First-principles data

## C28H16N2 (C2/c), under 1.5 GPa pressure
DFT (LDA) results
volume: 8.6 Å³/atom
measured: C28H16N2 (C2/c) at ambient pressure: volume = 10.38 Å³/atom (190 K, diffraction)

## intermetallic MgAu5Zn2 (I4/mmm)
hybrid DFT (HSE06) results
density of states within about 0.2 eV of the Fermi level: 0.210 states/eV per atom

## intermetallic Co2Al (P63/mmc), in the Pd2Al lattice
PBEsol+SOC results
density of states within about 0.2 eV of the Fermi level: 2.108 states/eV per atom
largest spin moment on one atom: 1.593 μB
largest orbital moment on one atom, in size: 0.161 μB

## Ga2In3Sb4As (I-4m2)
PET-OMat-S (machine-learned potential) results
formation energy: -0.13 eV/atom

## ordered Mg1.5Hg0.5Au (P4/mmm)
PET-OMat-S (machine-learned potential) results
bulk modulus: 59 GPa

## nickel tungsten phosphide (NiWP2) (P63/mmc)
mBEEF results
density of states within about 0.2 eV of the Fermi level: 0.230 states/eV per atom

## intermetallic Pd2CuGa (P4/mmm)
DFT (LDA) results
formation energy: -0.50 eV/atom

## ordered Ge1.5Si1.5C (Pmm2), uniaxially strained by -3.6% along [001]
SCAN results
median energy of the optical transitions: 4.572 eV

## TiPt2Al (Fm-3m)
BEEF-vdW results
density of states within about 0.2 eV of the Fermi level: 0.859 states/eV per atom
mean Fermi velocity: 3.766 10⁵ m/s

## intermetallic Mg2Y3In (P-3m1)
HSE12s results
theoretical band gap: 0.00 eV

## Hf6NO (R-3)
PET-OMat-S (machine-learned potential) results
lowest optical phonon at the zone centre (negative if imaginary): 88.64 cm⁻¹

## intermetallic Cr2Mn (C2/m)
DFT (r2SCAN) results
theoretical band gap: 0.00 eV

## Bi6Se4S2Te3 (P-1)
PET-MAD-S 1.6+D3(BJ) (machine-learned potential) results
bulk modulus: 34 GPa

## beryllium copper hafnium telluride (BeCu2HfTe4) (I-4)
PET-MAD-S 1.6 (machine-learned potential) results
elastic constant C44: 16.17 GPa
Poisson's ratio (Hill average): 0.394
longitudinal speed of sound in a polycrystal: 3.388 km/s
transverse speed of sound in a polycrystal: 1.417 km/s
elastic Debye temperature: 158.9 K

## intermetallic CrGa (P213)
DFT-PBEsol results
remark: not the ground state; doubtful
theoretical band gap: 0.00 eV

## ZnPb2S2Se (Cmc21), (001) biaxial strain, ε = -1.5%
WC results
hole mass (harmonic mean over directions): 0.700 m_e

## niobium telluride (Nb5Te4) (I4/m), (001) biaxial strain, ε = +1%
PET-OMAD-S (machine-learned potential) results
volume: 21.6 Å³/atom
measured: unstrained Nb5Te4 (I4/m): volume = 21.63 Å³/atom (diffraction)

## zirconium titanium vanadium sulfide (Zr2TiVS8) (P-3m1), under 1 GPa pressure
r2SCAN+D3(BJ)+SOC results
largest spin moment on one atom: 1.311 μB
largest orbital moment on one atom, in size: 0.016 μB

## C6H4S4 (P21/c), under 4.5 GPa pressure
r2SCAN+D3(BJ) results
theoretical band gap: 0.98 eV

## Pb3STe2 (Immm), +3% biaxial strain in the (010) plane
PET-OMat-S (machine-learned potential) results
volume: 34.3 Å³/atom

## lanthanum nickel vanadium oxide (La2NiVO6) (R-3)
DFT (r2SCAN) results
remark: not the ground state
theoretical band gap: 0.61 eV

## ordered Cd0.25Hg0.75S (R3m), uniaxially strained by +2.4% along [1-100]
DFT-PBEsol results
energy relative to the unstrained cell: 2.073 meV/atom
uniaxial stress, positive in tension: 1.166 GPa

## 36H-SiC (P3m1)
hybrid DFT (HSE06) results
electron effective mass: 0.48 m_e
measured: SiC (phase not stated): electron mass = 0.6 m_e (mean value)

## copper zirconium fluoride (CuZrF6) (P-3)
AM05 results
remark: doubtful: it includes the strain energy of another functional's geometry
energy relative to the R-3 order: 51.16 meV/atom